compound & space group & system & method & computed smallest direct gap [eV] & experiment \\
\hline
BiLuO$_4$ & P2/c & (001) surface, slab thickness = 10.8 Å & DFT (r2SCAN) & 1.345 & - \\
KInSbH & R3m & (11-20) surface, 6.8 Å film & hybrid DFT (HSE06) & 1.232 & - \\
SnCdPbS$_3$ & P3m1 & (11-20) surface, slab thickness = 8.1 Å & hybrid DFT (HSE06) & 2.359 & - \\
Mg$_2$SSe & I-42d & (110) surface, slab thickness = 8.2 Å & PBEsol+D3(BJ) & 3.055 & - \\
Sr2CN2F2 & P-3m1 & (11-20) surface, 8.0 Å film & DFT (PBEsol) & 2.963 & - \\
CdCa$_2$As$_2$ & Cmc2$_1$ & (110) surface, slab thickness = 12.4 Å & HSEsol & 1.234 & bulk CdCa2As2 (Cmc21): band gap 1.0 eV (UV/vis absorption) \\
AgYSSe & R-3m & (10-11) surface, slab thickness = 11.2 Å & r²SCAN+D3(BJ) & 1.734 & - \\
Cd5S2Se3 & I-4m2 & (100) surface, 6.3 Å film & DFT (PBEsol) & 1.500 & - \\